HoNiPb₅ (Pm) by r2SCAN => V/N 27 A^3/atom
LaPdSn (P-62m) by r2SCAN => V/N 24 A^3/atom
AuNiTe (Cc) by r²SCAN+rVV10 => V/N 19 A^3/atom
FeCo8Ir3B4 (Pm) by r2SCAN => V/N 10 A^3/atom
CuF3 (R-3c) by r²SCAN+U+rVV10 => V/N 11 A^3/atom
B₅N₃O₃ (Ama2) by r2SCAN => V/N 10 A^3/atom
LaTe₃ (Cmcm), NSP calculation by r²SCAN+rVV10 => V/N 32 A^3/atom
Bi₂FeTe₅ (P1̄) by r²SCAN+rVV10 => V/N 32 A^3/atom
GeTeSe4 (P1) by r²SCAN+rVV10 => V/N 29 A^3/atom
F₂NbO₄V (P2₁/c) by r²SCAN+rVV10 => V/N 13 A^3/atom
AuCuMgO₂ (Amm2) by r2SCAN => V/N 12 A^3/atom
Te₂V (Pa3̄) by r²SCAN+rVV10 => V/N 26 A^3/atom; vs experiment: Te2V (C2/m): volume 24.47 Å³/atom (diffraction)
HfLaMnO₅ (P2₁) by r²SCAN+U => V/N 13 A^3/atom
Co₂MnW (Cmcm) by r2SCAN => V/N 13 A^3/atom
Mn2Sc2O7 (Fd-3m) by HSE06 => V/N 10 A^3/atom
FNbO₃Sn (Pna2₁) by HSE06 => V/N 15 A^3/atom